compound, symmetry, case, functional, remark, result, experimental value
Ca2BiH, P-6m2, at 6 GPa, GGA-PBEsol, -, cell volume per atom 29.4 Å³/atom, -
NbMoNi6, P-6m2, -, GGA-PBEsol, -, N(E) within ~0.2 eV of E_F 0.714 states/eV per atom, -
SnPtS2Te2, -, sheet, r²SCAN, doubtful, valence band maximum below the vacuum level 4.62 eV, -
TiTaSi2, R-3m, -, GGA-PBEsol, -, N(E) within ~0.2 eV of E_F 0.603 states/eV per atom; avg. Fermi velocity v_F 4.047 10⁵ m/s, -
KYCr2O6, P-6m2, -, MACE-MPA-0 (machine-learned potential), without LO-TO splitting, highest optical phonon frequency at Γ 699 cm^-1, -
CsTlF3, Fm-3m, +1.6% isotropic strain within the (110) plane, GGA-PBE, -, strain energy per atom 0.827 meV/atom; avg. in-plane stress (+ = tension) 0.551 GPa, -
ordered Mg0.25Zn0.75O, Pmm2, -1.5% isotropic strain within the (001) plane, rigid-ion Morse (force field), -, cell volume per atom 11.7 Å³/atom, -
YInGa4Al2N8, Pm, -1.2% axial strain in the [100] direction, GGA-PBEsol, -, average electron effective mass 0.19 m_e, -
FeCoNi2, Cmmm, -, GGA-PBE, -, heat of formation -0.04 eV/atom, -
KCuAgI3, Pmm2, -, PET-MAD-S 1.6 (machine-learned potential), -, frequency of the lowest Γ-point optical mode (negative values denote imaginary frequencies) 25.84 cm^-1, -
Hf2ZrNbN4, Cmmm, -, r²SCAN, -, heat of formation -1.71 eV/atom, -
BaSrF2Cl2, Imma, -0.5% axial strain in the [010] direction, GGA-PBE, -, cell length a 6.085 angstrom; lattice parameter b 6.092 angstrom; lattice constant c 14.40 angstrom; mass per unit volume 4.153 g/cc; average nearest-neighbor distance ⟨d_NN⟩ 2.769 angstrom; minimum first-shell coordination distance d_min of Ba 2.675 angstrom, -
SrPd2Ge2, I4/mmm, -, LDA, -, heat of formation -0.77 eV/atom, -
AlB7N8, Fmm2, -, MACE-MPA-0+D3(BJ) (machine-learned potential), doubtful: it relaxed to a cell whose proportions differ from the given one's by over 8%, cell volume per atom 10.7 Å³/atom, -
zinc-blende CdS, F-43m, -1.5% biaxial strain in the (001) plane, LDA, -, cell volume per atom 23.7 Å³/atom, unstrained CdS (F-43m): volume 24.81 Å³/atom (diffraction)
AuLi5Cl6, R3, "uniaxial [0001] strain of +2.4%, laterally clamped", PBE0@PBE, -, theoretical lowest direct band-gap energy E_dir 4.783 eV, -